calcium peroxide (CaO2) (I4/mmm)
functional: r²SCAN
unit cell dimension a: 3.268 Å
lattice parameter c: 6.735 Å
crystal density: 3.327 g/cm3
mean nearest-neighbour (NN) spacing: 1.806 Å
d_min(Ca–any atom): 2.429 Å
experiment: a = 3.55, c = 5.92 Å (C11), density 3.23 g/cm³

Ni5Si (Cmmm)
functional: GGA-PBEsol
unit cell dimension a: 3.502 Å
lattice parameter b: 10.23 Å
lattice parameter c: 3.481 Å
crystal density: 8.561 g/cm3
mean nearest-neighbour (NN) spacing: 2.423 Å
minimum first-shell distance around Si: 2.426 Å

RuCrP2 (Pmc21)
functional: GGA-PBEsol
unit cell dimension a: 2.992 Å
lattice parameter b: 6.075 Å
lattice parameter c: 5.444 Å
crystal density: 7.215 g/cm3
mean nearest-neighbour (NN) spacing: 2.296 Å

In2AlSb3 (I4/mmm)
functional: r²SCAN
unit cell dimension a: 4.224 Å
lattice parameter c: 17.93 Å
crystal density: 6.454 g/cm3
mean nearest-neighbour (NN) spacing: 2.921 Å
minimum first-shell distance around In: 2.993 Å
maximum first-shell In–neighbour separation r_max: 3.081 Å

mercury(II) chloride (HgCl2) (Pnma)
functional: HSE06+D3
unit cell dimension a: 12.86 Å
crystal density: 5.130 g/cm3
mean nearest-neighbour (NN) spacing: 2.293 Å
minimum first-shell distance around Hg: 2.292 Å
maximum first-shell Hg–neighbour separation r_max: 2.296 Å
experiment: a = 12.776, b = 5.986, c = 4.333 Å (on the paper's own axes), density 5.44 g/cm³ (orthorhombic, 298 K)

Cu2OCl2 (Fddd)
functional: GGA-PBEsol
remark: doubtful
unit cell dimension a: 7.491 Å
lattice parameter b: 9.623 Å
experiment: a = 7.448, b = 9.599, c = 9.689 Å (293 K, diffraction, on the paper's own axes)

Ca2AsI (P3m1)
functional: r²SCAN
unit cell dimension a: 4.450 Å
lattice parameter c: 8.055 Å
crystal density: 3.389 g/cm3
mean nearest-neighbour (NN) spacing: 2.976 Å
minimum first-shell distance around I: 3.147 Å
maximum first-shell I–neighbour separation r_max: 3.297 Å

C4H2N2O4 (P21/c), at 6 GPa
functional: r²SCAN+D3(BJ)
unit cell dimension a: 4.745 Å
lattice parameter b: 8.291 Å
lattice parameter c: 6.053 Å
crystal density: 2.392 g/cm3
mean nearest-neighbour (NN) spacing: 1.152 Å
minimum first-shell distance around C: 1.210 Å
experiment: C4H2N2O4 (P21/c): a = 5.163 Å (single crystal, 293 K, single-crystal X-ray diffraction, on the paper's own axes)

Cr-Fe compound Cr5Fe3 (Cmmm)
functional: GGA-PBEsol
unit cell dimension a: 5.651 Å
lattice parameter b: 7.926 Å
lattice parameter c: 3.902 Å

Mg4MnCd3S4Te4 (Cm), ε_[010] = +3%, uniaxial
functional: r²SCAN
unit cell dimension a: 13.93 Å
lattice parameter b: 8.959 Å
lattice parameter c: 10.10 Å
crystal density: 4.094 g/cm3
mean nearest-neighbour (NN) spacing: 2.563 Å
minimum first-shell distance around Mg: 2.439 Å

Ni3Se4 (Fd-3m)
functional: r²SCAN
unit cell dimension a: 9.925 Å
crystal density: 6.686 g/cm3
mean nearest-neighbour (NN) spacing: 2.323 Å
minimum first-shell distance around Se: 2.292 Å
maximum first-shell Se–neighbour separation r_max: 2.401 Å
experiment: a = 9.94 Å (trüstedite), density 6.62 g/cm³ (trüstedite, calculated from X-ray cell)

Cu3NbO4 (I-42m)
functional: r²SCAN
unit cell dimension a: 4.651 Å
lattice parameter c: 9.137 Å
crystal density: 5.840 g/cm3
mean nearest-neighbour (NN) spacing: 1.945 Å

SbB2NAs2 (Imm2), pressurized to 2 GPa
functional: r²SCAN+D3(BJ)
unit cell dimension a: 2.823 Å
lattice parameter b: 3.295 Å
lattice parameter c: 19.00 Å
crystal density: 5.772 g/cm3
mean nearest-neighbour (NN) spacing: 1.941 Å
minimum first-shell distance around B: 1.610 Å

RhCo4Ga5 (P4/mmm)
functional: GGA-PBEsol
unit cell dimension a: 2.888 Å
lattice parameter c: 14.23 Å
crystal density: 9.620 g/cm3
mean nearest-neighbour (NN) spacing: 2.475 Å
minimum first-shell distance around Ga: 2.460 Å
maximum first-shell Ga–neighbour separation r_max: 3.130 Å

Cr-Ga compound CrGa (Pm-3m), ε_[111] = +1.6%, uniaxial
functional: GGA-PBEsol
unit cell dimension a: 3.025 Å
crystal density: 7.305 g/cm3
mean nearest-neighbour (NN) spacing: 2.608 Å
minimum first-shell distance around Cr: 2.608 Å
maximum first-shell Cr–neighbour separation r_max: 2.654 Å
avg. transverse strain ε_T: -0.392 %

HfTiZr4Si4 (P4/m), -1% biaxial strain in the (001) plane
functional: r²SCAN
unit cell dimension a: 6.894 Å
lattice parameter c: 3.761 Å
crystal density: 6.535 g/cm3
mean nearest-neighbour (NN) spacing: 2.604 Å
minimum first-shell distance around Ti: 2.706 Å
maximum first-shell Ti–neighbour separation r_max: 2.706 Å